Simulation summary

MnTl₂Ge₂O₆ (Fdd2, no. 43)
functional: PBE+U
largest local spin magnetic moment μ_spin: 4.560 μB

Mn₂LiAgO₄ (Pmm2, no. 25), cell parameters taken from NaLiMn₂O₄
functional: DFT-PBEsol
largest local spin magnetic moment μ_spin: 3.600 μB

NbMnO₄ (Cmmm, no. 65)
functional: DFT-PBE
remark: not the ground state
largest local spin magnetic moment μ_spin: 3.799 μB

Ni₂K₃F₉ (P6₃/mmc, no. 194)
functional: DFT (r2SCAN)
largest local spin magnetic moment μ_spin: 1.010 μB

Al₆In₃Fe₂Ca (P6/mmm, no. 191)
functional: DFT-PBE
largest local spin magnetic moment μ_spin: 0.000 μB

Ag2TlVF7 (Imma)
functional: DFT (r2SCAN)
largest local spin magnetic moment μ_spin: 1.320 μB

CrAgS₂ (R3m, no. 160), biaxial ε_∥ = -4.5%, (0001) plane
functional: DFT-PBE
largest local spin magnetic moment μ_spin: 3.042 μB
experimental value: CrAgS2 (R3m): ordered moment = 2.66 μB (for Cr, at 1.5 K, by neutron diffraction, on a powder)

Bi2MnGeTe5 (P3m1)
functional: LDA (VWN)
largest local spin magnetic moment μ_spin: 4.258 μB